- Mn3CoGa4 in P4/mmm: BEEF-vdW net magnetic moment μ 0.90 μ_B/atom
- Ca2ScBiO6 in R-3, no. 148: MACE-MPA-0 (machine-learned potential) (remark: without LO-TO splitting) highest-frequency Γ mode without LO–TO splitting 662 1/cm
- Pb2Mg2SSe3 in P4mm, no. 99, 4.5 GPa: HSE06 a-axis lattice constant 4.045 Å, c-axis length 11.22 Å, ρ_calc 6.622 g cm⁻³, mean nearest-neighbor separation 2.641 Å, shortest S–neighbor distance in the first coordination shell 2.508 Å, maximum distance from S to its first-shell neighbors 2.508 Å
- ScHI2 in R3m, no. 160: r2SCAN+D3(BJ) directional harmonic mean hole mass ⟨1/m_h*⟩⁻¹ 1.190 m_e
- SnSe in P63mc: PBEsol volume per atom 32.9 Å³/atom; vs observed: SnSe (Fm-3m): volume 27.27 Å³/atom (diffraction)
- wurtzite cadmium selenide in P6_3mc, no. 186: r2SCAN directional harmonic mean hole mass ⟨1/m_h*⟩⁻¹ 0.283 m_e; vs observed: hole mass 0.6 m_e (density-of-states)
- LaPdZn in Pnma, -1% uniaxial strain along [001]: SevenNet-l3i5 (machine-learned potential) E_strain 0.246 meV atom⁻¹, uniaxial stress (tension positive) -0.347 GPa
- Ge3Bi2Te6 in R-3m, no. 166, shear strain of +3.6% between the [1-100] and [0001] directions: LDA effective mass of electrons 0.10 m_e
- C10H4F2O2Se in Pnma, no. 62: optPBE-vdW calculated minimum direct band gap 3.171 eV
- Y5S6 in C2/m: PET-OMat-S (machine-learned potential) Hill-averaged shear modulus G_H 43.84 GPa, VRH Young's modulus 108.7 GPa, ν_H 0.240, longitudinal wave velocity of the polycrystalline aggregate 5.518 km/s, aggregate shear-wave velocity V_S 3.229 km/s, Debye temperature from elastic wave velocities 375.6 K
- MgAg2GeSe4 in Aem2: BEEF-vdW (remark: doubtful: it includes the strain energy of another functional's geometry) total-energy difference E − E(ordered I-42m) 58.18 meV atom⁻¹
- Ir2CdGa in Fm-3m: TM DOS near E_F (about ±0.2 eV) 0.277 states/eV per atom, Fermi-surface average of v_F 8.570 10⁵ m/s